Simulation summary

compound; symmetry; system; method; remark; result; measured
MgIn3; P4/mmm, no. 123; initial symmetry P4/mmm; SevenNet-l3i5 (machine-learned potential); -; energy of formation -0.04 eV per atom; -
FeCoNi2; Pmm2, no. 25; -; PBEsol; -; energy of formation -0.06 eV per atom; -
WMoS4; P-6m2, no. 187; +1.2% isotropic strain within the (0001) plane; GFN1-xTB (tight binding); doubtful: it relaxed to a cell whose proportions differ from the given one's by over 8%; "hole mass (harmonic mean over directions) 0.683 m_e; energy relative to the unstrained cell 3.237 meV/atom; mean in-plane stress, positive in tension 2.453 GPa"; -
Sn3Pb3Si2; Pmm2; at 0.5 GPa; LDA; -; density of states within about 0.2 eV of the Fermi level 0.187 states/eV per atom; -
MnAgGe; I4/mmm, no. 139; -; PET-OMat-S (machine-learned potential); -; lowest optical phonon at the zone centre (negative if imaginary) 41.98 cm⁻¹; -
Ba2MnMoO6; Fm-3m, no. 225; 4 GPa; PBE; -; "density of states within about 0.2 eV of the Fermi level 0.334 states/eV per atom; spin polarisation near the Fermi level 16.61 %; largest spin moment on one atom 3.572 μB"; Ba2MnMoO6 (cubic rock-salt-ordered double perovskite, Fm-3m) at ambient pressure: ordered moment 4.04 μB (powder, for Mn, neutron diffraction)
Mo3Sb7; Im-3m; at 1 GPa; WC; doubtful; density of states within about 0.4 eV of the Fermi level 0.716 states/eV per atom; -
B5NP4; Cm, no. 8; -3% strain along [010], no Poisson relaxation; GFN1-xTB (tight binding); -; "hole mass (harmonic mean over directions) 0.297 m_e; energy relative to the unstrained cell 11.87 meV/atom; uniaxial stress, positive in tension -12.47 GPa"; -
W5Ge3; P63/mcm; +0.75% biaxial strain in the (0001) plane; PET-MAD-S 1.6 (machine-learned potential); -; volume 15.4 Å³ per atom; -
CeRhCd2In3; P-4m2; +2% biaxial strain in the (100) plane; PBEsol; -; "lattice constant c 7.585 Å; density 8.360 g/cm³; mean distance to the nearest neighbour 2.867 Å; shortest distance from Rh to its first shell of neighbours 2.689 Å; longest distance from Rh to its first shell of neighbours 2.796 Å; strain normal to the (100) plane -1.432 %"; -
Ba2ScGaO4F2; I4/mmm, no. 139; +1% isotropic strain within the (110) plane; mBJ; doubtful; hole mass (harmonic mean over directions) 1.335 m_e; -
MgCd2Zn3O6; Cm, no. 8; -; r²SCAN; -; computed smallest direct gap 0.955 eV; -
YBi (yttrium monobismuthide); Fm-3m, no. 225; in the YSb lattice; optB86b-vdW; -; "density of states within about 0.2 eV of the Fermi level 0.150 states/eV per atom; mean Fermi velocity 7.797 10⁵ m/s; shear modulus (Hill average) 36.19 GPa; Young's modulus (Hill average) 93.17 GPa; elastic constant C11 182.9 GPa; elastic constant C12 18.05 GPa"; -
MnNi2Si; P42/mmc, no. 131; -; PBE; "not the ground state; doubtful: the average over energy may be far from the value at the Fermi level itself, and can even change the other way"; density of states within about 0.4 eV of the Fermi level 0.688 states/eV per atom; -
Mg2CdCaSe4; Cm, no. 8; +3% isotropic strain within the (001) plane; HSE06@PBE; -; computed smallest direct gap 2.569 eV; -
Na2TaNbSe6; R3; -; SevenNet-0 (machine-learned potential); without LO-TO splitting; top optical phonon 266 cm⁻¹; -
Sc4InN5; R-3m, no. 166; -1.6% isotropic strain within the (0001) plane; PBE; -; strain normal to the (0001) plane 0.745 %; -
Ti6InPb; P-6m2; -; LDA; -; energy of formation -0.19 eV per atom; -
molybdic oxide-II; -; -; rVV10; -; lowest optical phonon at the zone centre (negative if imaginary) 91.94 cm⁻¹; -
Pb3SeTe2; P-3m1, no. 164; -; optB88-vdW; -; volume 33.3 Å³ per atom; -
AsI3; R-3; -1.6% uniaxial strain along [1-100]; PBEsol+D3(BJ); -; computed smallest direct gap 2.161 eV; -
V2N (divanadium nitride); I41/amd, no. 141; -; PBE; -; density of states within about 0.2 eV of the Fermi level 0.859 states/eV per atom; -
auricupride (AuCu3); -; uniaxially strained by +3% along [001]; r²SCAN; -; lowest optical phonon at the zone centre (negative if imaginary) 101.7 cm⁻¹; -
CrTiN2; P4/mmm, no. 123; uniaxially strained by -3% along [001]; PBE; -; "density of states within about 0.2 eV of the Fermi level 0.347 states/eV per atom; mean Fermi velocity 5.240 10⁵ m/s; spin polarisation near the Fermi level -10.72 %; largest spin moment on one atom 2.257 μB; energy relative to the unstrained cell 17.47 meV/atom; uniaxial stress, positive in tension -20.31 GPa"; -